DFT results

rMS-RPBEl predicts that LiCuGa$_{2}$SeS$_{3}$ (P1) has a hole effective mass (harmonic mean over directions) of 0.719 m_e.
r2SCAN meta-GGA gives TaW (P2$_{1}$/m) an average nearest-neighbor distance at the 14-coordinate Ta site of 2.982 Å.
HSE06+D3 predicts that Se3S (P1) has a theoretical density of 3.620 g/cm^3, a mean NN distance of 2.200 Å, an average distance between each S atom and its closest neighbour of 2.140 Å and an average distance between each Se atom and its closest neighbour of 2.220 Å.
HISS+SOC predicts that Ga$_{3}$AsSb$_{2}$ (P3m1) (at 6 GPa) (remark: doubtful) has a calculated electronic band gap of 0.36 eV.
PET-OMat-S (machine-learned potential) gives AgPtAs (F-43m) an atomic volume of 19.7 Å³/atom.
DFT (PBEsol) predicts that Fe$_{2}$CoMn$_{2}$Ni (P4mm) (remark: doubtful) has a calculated electronic band gap of 0.00 eV.
DFT-LDA gives Y$_{5}$Zn (P4/mmm) an electronic DOS in a window of about ±0.4 eV centered on the Fermi energy of 1.252 states/eV per atom.
DFT (PBEsol) gives Sr$_{4}$GeS$_{5}$ (I4/mmm) a hole effective mass (harmonic mean over directions) of 0.256 m_e, a G$_{H}$ of 34.15 GPa, an E$_{Hill}$ of 85.05 GPa, a C$_{11}$ of 101.3 GPa and a C$_{12}$ of 47.75 GPa.
PET-OMat-S (machine-learned potential) predicts that In$_{4}$BP$_{4}$Bi (Imm2) has a ΔE$_{f}$ of 0.08 eV atom⁻¹.
SevenNet-l3i5 (machine-learned potential) predicts that Nb$_{5}$TaIr$_{2}$ (P-4m2) has a compression modulus of 230 GPa.
DFT (PBEsol) predicts that TaAgAl (Imma) has a ΔE$_{f}$ of -0.02 eV atom⁻¹.
r²SCAN+D3(BJ) gives Ba$_{2}$TiOS$_{3}$ (Immm) (on the lattice of Ba2HfOS3) a lowest zone-center optical phonon frequency (negative if imaginary) of -508.4 1/cm.
HSE12s gives Ti$_{6}$Si$_{2}$As (P-62m) an electronic DOS in a window of about ±0.2 eV centered on the Fermi energy of 0.299 states/eV per atom.
rVV10 gives Sn2HfS2Se4 (P3m1) (remark: without LO-TO splitting) a highest Γ-point phonon frequency of 296 1/cm.
HSE06 hybrid DFT predicts that MgHgTe2 (P-4m2) (+1% biaxial strain in the (001) plane, other dimensions held) (remark: without LO-TO splitting) has a highest Γ-point phonon frequency of 243 1/cm.
Experimentally, BiSI (Pnma) has a band gap of 1.5 eV (powder, room-temperature diffuse reflectance). HSEsol predicts that BiSI (P3m1) has a calculated electronic band gap of 2.40 eV.